Calculated properties

compound & symmetry & functional & formation enthalpy [eV/atom] & measured \\
\hline
BaLa2NiO5 & I4/mcm & r²SCAN & -2.9 & - \\
Nb2BC & Cmcm & r²SCAN+rVV10 & -0.8 & - \\
tetragonal Li$_{2}$CdTiTe$_{4}$ & I$\bar{4}$2m & r²SCAN+rVV10 & -0.8 & - \\
CaSiF6 & #148 & PBE0 & -3.7 & CaSiF6 (tetragonal): formation enthalpy -2824 kJ/mol (298.15 K) \\
monoclinic Al$_{4}$H$_{6}$C$_{3}$(BP$_{4}$O$_{16}$)(PO$_{4}$) & P2$_{1}$ & HSE & -2.1 & - \\
orthorhombic ZnRhF$_{7}$ & Imma & r²SCAN & -1.9 & - \\
La4Sb3 & I-43d & r²SCAN+rVV10 & -1.3 & formation enthalpy -832.1 kJ/mol (300 K, direct-reaction isoperibol calorimetry) \\
triclinic Ta$_{3}$Nb$_{2}$O$_{11}$BrF & P1 & r²SCAN+D4 & -2.9 & - \\